Computed values

| crystal | space group | system | expt. | method | remark | calculated VBM–CBM gap [eV] |
|---|---|---|---|---|---|---|
| tetragonal ordered CuGa0.5Al0.5S2 | I-4 | -3% [110] uniaxial strain | - | DFT-HSE06 | - | 2.7 |
| tetragonal KScRu2O6 | P4/mmm | - | - | DFT-r2SCAN | - | 0.0 |
| trigonal SrRuTeO6 | P-31m | - | - | mBJ | - | 0.0 |
| trigonal V3Se4Te2 | P3m1 | FM | - | rev-vdW-DF2 | - | 0.0 |
| monoclinic Sr2TeSeV4O16 | C2/m | +0.5% [100] uniaxial strain | - | DFT-HSE06 | - | 2.4 |
| tetragonal TaMnIr6 | P4/mmm | ↑↑↓ spin order | - | DFT (LDA) | - | 0.0 |
| triclinic RbNbI5Cl | P1 | - | - | M05-2X | - | 3.7 |
| orthorhombic Ti3CrC4 | Cmmm | - | - | DFT-PBEsol | - | 0.0 |
| tetragonal Ni5GaP | P4/mmm | under biaxial strain of +2% in the (100) plane | - | HSE03 | - | 0.0 |
| hexagonal Ti2TaCu6 | P6/mmm | at 6 GPa | - | DFT-PBEsol | - | 0.0 |
| CsCl-type barium sulphide | - | at 1.5 GPa | BaS (Fm-3m) at ambient pressure: optical gap = 3.88 eV (at an unstated temperature) | DFT-HSE06 | - | 2.4 |
| trigonal BaPb2Te3 | P-3m1 | under biaxial strain of +1% in the (0001) plane | - | evGW0@PBEsol | - | 1.7 |
| diyttrium carbide electride | - | +5.4% shear deformation between [0001] and [11-20] | unstrained Y2C (R-3m): band gap = 0 eV (metallic, no gap) | DFT-HSE06 | - | 0.0 |
| rhombohedral ordered Ga0.2In0.6Al0.2N | R3m | - | - | HISS | - | 2.0 |
| tetragonal DyPtSb | I-4m2 | +2% [001] uniaxial strain | - | rMS-RPBEl | - | 0.0 |
| trigonal Pb3F4Br2 | P-3m1 | - | - | DFT-HSE06 | - | 4.5 |
| cubic Ba2ScFeO6 | Fm-3m | - | - | DFT-HSE06 | - | 1.5 |
| trigonal Zr2HfS2Se4 | P3m1 | under biaxial strain of +1.5% in the (0001) plane | - | vdW-DF-cx | - | 0.6 |
| cubic LiNbIrIn | F-43m | - | - | DFT-HSE06 | - | 1.1 |
| HfCrRuAl | F-43m | +2.4% biaxial strain in the (111) plane | - | DFT-HSE06 | - | 0.2 |
| orthorhombic Sn3GaN | Cmcm | - | - | DFT-HSE06 | - | 0.0 |
| orthorhombic RbCaClBr2 | Cmcm | at the lattice parameters of KCaClBr2 | - | PBE0 | - | 6.7 |
| tetragonal UCu2Si2 | P4/nmm | under biaxial strain of +1% in the (100) plane | unstrained UCu2Si2 (I4/mmm): band gap = 0 eV (a metal, no gap) | DFT-HSE06 | - | 0.0 |
| monoclinic BaCaGeS4 | P21/m | - | - | GW (G0W0@r2SCAN) | - | 4.2 |
| monoclinic Hf2CoNiSi2Ge2 | Pm | ordered Pm structure with 75% unlike-atom pairs | - | AM05 | - | 0.0 |
| tetragonal K2TeBrCl5 | I4mm | -1.2% [100] uniaxial strain | - | B3PW91 | - | 3.4 |
| cubic TiMn4In | F-43m | - | - | r2SCAN+rVV10 | doubtful | 0.0 |
| La5Si4 | C2/m | - | - | DFT-PBEsol | - | 0.0 |
| BaLuCuFeO5 | P4mm | -0.75% uniaxial strain along [110] | - | MS-PBEl | not the ground state | 0.0 |
| tetragonal DyCoGa5 | P4/mmm | - | - | DFT-PBEsol | - | 0.0 |
| TeAsI | P21/m | - | - | evGW@r2SCAN | - | 1.4 |
| Hf3SSeTe4 | P3m1 | - | - | HSE06+D3(BJ) | - | 0.0 |